Volume, by material and method

### C11H8N2S (P21)
| source | value | notes |
|---|---|---|
| r2SCAN+rVV10 | 10.14 Å³/atom | calculated |
| expt. | 10.68 Å³/atom | 150 K, diffraction |

### Zn(C2H3O2)2·2H2O (C2/c)
| source | value | notes |
|---|---|---|
| r2SCAN+rVV10 | 8.59 Å³/atom | calculated |
| expt. | 9.60 Å³/atom | 110 K, diffraction |
| expt. | 9.86 Å³/atom | 292 K, diffraction |

### double perovskite Ba2CuTeO6
| source | value | notes |
|---|---|---|
| PBE | 14.21 Å³/atom | calculated |
| expt. | 13.50 Å³/atom | diffraction |

### IrSn4 (I41/acd)
| source | value | notes |
|---|---|---|
| r²SCAN | 23.2 Å³/atom | calculated |
| PBE | 23.9 Å³/atom | calculated |
| expt. | 22.66 Å³/atom | diffraction |

### CdI2 (R-3m)
| source | value | notes |
|---|---|---|
| r2SCAN+rVV10 | 35.89 Å³/atom | calculated |
| PET-OMat-S+D3(BJ) (machine-learned potential) | 35.73 Å³/atom | calculated |
| rVV10 | 36.56 Å³/atom | calculated |
| r2SCAN+D3(BJ)-ATM | 36.54 Å³/atom | calculated |
| HSE06+D3 | 34.26 Å³/atom | calculated |
| expt. | 35.47 Å³/atom | diffraction |

### Na2ZnGe (Cmcm)
| source | value | notes |
|---|---|---|
| r2SCAN+rVV10 | 22.46 Å³/atom | calculated |
| PET-MAD-S 1.6 (machine-learned potential) | 22.86 Å³/atom | calculated |
| r²SCAN | 22.82 Å³/atom | calculated |
| PBE | 23.71 Å³/atom | calculated |
| revPBE | 24.53 Å³/atom | calculated |
| expt. | 23.45 Å³/atom | 167 K, diffraction |

### CaNiN (P42/mmc)
| source | value | notes |
|---|---|---|
| r²SCAN | 14.59 Å³/atom | calculated |
| HSE06 | 14.64 Å³/atom | calculated |
| PBE | 14.92 Å³/atom | calculated |
| PBEsol | 14.32 Å³/atom | calculated |
| LDA | 13.82 Å³/atom | calculated |
| expt. | 14.98 Å³/atom | diffraction |

### Th3P4-type La3Se4
| source | value | notes |
|---|---|---|
| HSE06 | 26.57 Å³/atom | calculated |
| LDA | 24.99 Å³/atom | calculated |
| PBEsol | 25.58 Å³/atom | calculated |
| r²SCAN | 26.95 Å³/atom | calculated |
| PBE | 26.89 Å³/atom | calculated |
| expt. | 26.56 Å³/atom | diffraction |

### KTaS5 (P21/c)
| source | value | notes |
|---|---|---|
| r2SCANh | 23.89 Å³/atom | calculated |
| r²SCAN | 23.91 Å³/atom | calculated |
| expt. | 23.05 Å³/atom | diffraction |

### olivine-type NaMnPO4
| source | value | notes |
|---|---|---|
| HSE06 | 11.94 Å³/atom | calculated |
| PBE+U | 12.35 Å³/atom | calculated |
| expt. | 11.46 Å³/atom | diffraction |

### Zn2MnTa2O8 (C2/c)
| source | value | notes |
|---|---|---|
| PBE+U | 12.01 Å³/atom | calculated |
| r2SCAN+rVV10 | 11.37 Å³/atom | calculated |
| r²SCAN | 11.47 Å³/atom | calculated |
| r2SCAN+U | 11.53 Å³/atom | calculated |
| HSE06 | 11.6 Å³/atom | calculated |
| expt. | 11.48 Å³/atom | diffraction |

### (N2H6)(H2PO4)2 (P21/c)
| source | value | notes |
|---|---|---|
| r2SCAN+rVV10 | 8.24 Å³/atom | calculated |
| expt. | 8.64 Å³/atom | diffraction |